tetragonal AgGaS2 by MACE-MPA-0 (machine-learned potential) -> cell volume per atom 22 Å3/atom [experiment: volume = 21.15 Å³/atom (diffraction)]
In4SSe3 (Cm) by MACE-MPA-0+D3(BJ) (machine-learned potential) -> cell volume per atom 29 Å3/atom
InN2Sc (Pmmn) by MACE-MPA-0+D3(BJ) (machine-learned potential) -> cell volume per atom 12 Å3/atom
Mg2CdCl6 (P-31m) by PBEsol+D3(BJ) -> cell volume per atom 22 Å3/atom